Calculated properties

With PET-OMat-S (machine-learned potential), we obtain for Co₃Rh₂Ir (space group P1) a volume of 12.7 Å^3/atom.
With PBE, we obtain for the (11-20) surface of Al2NP (space group P3m1) (5.2 Å film) a surface energy of 0.68 J/m^2.
With r2SCAN, we obtain for ordered In₀.₅Al₀.₅As (space group Cm) an As–neighbour distance averaged over the 4 closest atoms of 2.552 Å.
Calculations on the (11-20) surface of PbSnBi2 (space group P3m1) (7.6 Å film) with PBE (remark: doubtful) yield an electronic density of states near the Fermi level (within about 0.2 eV) of 0.364 states/eV per atom.
Calculations on a (110) slab of AlCo (thickness of about 8 Å, with substitution of the outermost Al by Fe) with RPBE yield an electronic density of states near the Fermi level (within about 0.2 eV) of 0.846 states/eV per atom, a spin polarisation near the Fermi level of -37.81 % and a largest local magnetic moment (spin contribution) of 2.801 μB.
With LDA, we obtain for a (112̄0) slab of LuB₂ (thickness of about 10 Å, with substitution of the outermost Lu by Sc) an electronic density of states near the Fermi level (within about 0.2 eV) of 0.464 states/eV per atom.
Calculations on the (110) surface of Si₂CGe (space group I4̄2d) (7.0-Å-thick slab) with SevenNet-0 (machine-learned potential) yield a surface energy of 0.93 J/m^2.
Calculations on a Bi dopant on a Te site (next to 3 Cd and 1 Mg) in ordered Mg₀.₅Cd₀.₅Te (space group P3m1) (1 of 18 replaced) with PBE (remark: doubtful) yield a net μ_spin per cell of 0.938 μB.
With r2SCAN, we obtain for the (112̄0) surface of γ-MoC (8.7-Å-thick slab) (remark: doubtful: it includes the strain energy of another functional's geometry) a surface energy of 3.57 J/m^2.
Calculations on a neutral missing N atom (next to 3 Ge) in ordered Ge₁.₅Si₁.₅N₄ (space group P6̄) (28 atoms per supercell) with PBE+D3(BJ) yield a net μ_spin per cell of 1 μB and a largest local magnetic moment (spin contribution) of 0.176 μB.
With r2SCAN, we obtain for an atomically thin sheet of Pt₂TiS₂Se₄ an E_form of -0.71 eV atom⁻¹.
With LDA, we obtain for the (110) surface of ordered Zr₀.₅Ti₀.₅Si₂ (space group F222) (6.4-Å-thick slab) a vacuum work function of 4.21 eV.
In the lab, GaSe (R3m) shows a band gap of 3.0 eV (film, doped, 2 layers, 77 K, Scanning tunnelling spectroscopy). Calculations on an atomically thin sheet of 3R-GaSe (thickness of 2 layers) with LDA yield a computed min. direct gap of 1.371 eV.
When Al2O3 (phase not stated) is measured, the mean surface energy is 0.905 J/m² (polycrystal). Calculations on the (001) surface of theta-Al₂O₃ (16.5-Å-thick slab) with PBE yield a surface energy of 1.41 J/m^2.
With PBE, we obtain for the (11-20) surface of Li2TaSbO6 (space group R-3) (5.2 Å film) a computed min. direct gap of 2.551 eV.
Calculations on the (110) surface of Al₃PN₂ (space group Cmc2₁) (15.1-Å-thick slab) with HSE06 yield a conduction band minimum below the vacuum level of 2.92 eV.
Calculations on the (010) surface of Ni2GeSi (space group Pmc21) (11.5 Å film) with PBEsol (remark: doubtful: it includes the strain energy of another functional's geometry) yield a surface energy of 2.20 J/m^2.
With PBEsol, we obtain for the (110) surface of zinc blende GaAs (16.0-Å-thick slab) a mean nearest-neighbor separation of 2.453 Å, a film thickness measured between the outermost atomic centers of 14.58 Å and a minimum nearest-neighbour distance of 2.435 Å.
Calculations on a S dopant on a N site in NbTaN (space group P4/nmm) (1 of 8 replaced) with PBEsol yield an electronic density of states near the Fermi level (within about 0.4 eV) of 0.549 states/eV per atom.
With rSCAN, we obtain for SnSiO4 (space group C2) an E_form of -2.25 eV atom⁻¹.
Calculations on a neutral missing Al atom in D0c AlPt₃ (Pt-rich environment, 32 atoms per supercell) with r2SCAN yield a ΔE_f of 0.90 eV.
Calculations on the (100) surface of ordered Ga₀.₄Al₀.₆Sb (space group C2) (19.4-Å-thick slab) with PW91 yield an IP of 4.49 eV.
Measurements on Sb2Te3 (R-3m) find a density of 6.44 g/cm³ (298 K). Calculations on Sb₂Te₃ (space group Pnma) with PBE+D3(BJ) yield a unit-cell parameter a of 12.49 Å, a b of 4.217 Å, a lattice constant c of 12.02 Å, a crystal density of 6.573 g/cm^3, a mean nearest-neighbor separation of 2.911 Å and a mean layer spacing of 6.245 Å.
With PBE+D3(BJ), we obtain for the (112̄0) surface of GaAlAsBi (space group R3m) (10.8-Å-thick slab) an IP of 4.42 eV.